First-principles data

Within WC, cubic TaC ((001) biaxial strain, ε = -0.8%) is found to have a calculated VBM–CBM gap of 0.0 eV. CaH2O2 (P-3m1) was studied in LDA, where its calculated VBM–CBM gap equals 4.2 eV. orthorhombic Hf1 N1 Ti1 (Cmmm) ((100) biaxial strain, ε = -3%) was studied in PBEsol, where its calculated VBM–CBM gap equals 0.0 eV. Within HSE06@PBE, orthorhombic Al1 H1 Se2 (Pnma) is found to have a calculated VBM–CBM gap of 3.0 eV. Within PBE0@PBE, tetragonal ordered Hf0.75Zr0.25O2 (P-4m2) is found to have a calculated VBM–CBM gap of 7.1 eV. Within HSE06@PBE, tetragonal Al2 Ba1 O6 Sn1 (I-42m) is found to have a calculated VBM–CBM gap of 2.3 eV. A 2D sheet of Hf2 S2 Se4 Zr1 (+2.25% in-plane uniaxial strain perpendicular to the shortest lattice vector) was studied in r2SCAN, where its calculated VBM–CBM gap equals 1.2 eV. Within HSE06@PBE, monoclinic ordered Cd0.5Hg0.5S (Cm) (uniaxial strain ∥ [100]: -0.5%) is found to have a calculated VBM–CBM gap of 1.2 eV. Experiment gives BaTiO3 (P4mm) a band gap of 3.3 eV (tetragonal). tetragonal BaTiO3 (P4mm) was studied in HSE06, where its calculated VBM–CBM gap equals 3.3 eV. A 2D sheet of H6 Na2 O6 Sn1 was studied in HSE06@PBE, where its calculated VBM–CBM gap equals 5.7 eV. In experiments on SnS0.75Se0.25 (alloy, orthorhombic, Pnma), the smallest direct gap is 1.2 eV (film, UV-Vis transmission). orthorhombic ordered SnS0.75Se0.25 (Cmmm) ((001) biaxial strain, ε = +0.75%) was studied in LDA, where its calculated VBM–CBM gap equals 0.0 eV. rhombohedral Mn2 P2 S3 Se3 (R3) ((0001) biaxial strain, ε = +1%) was studied in HSE06, where its calculated VBM–CBM gap equals 2.6 eV. In experiments on unstrained AgCl (Fm-3m), the band gap is 3.2 eV (indirect). B1 AgCl (biaxially strained by +2.4% in the (111) plane, cell otherwise fixed) was studied in GFN1-xTB (tight binding), where its calculated VBM–CBM gap equals 1.9 eV.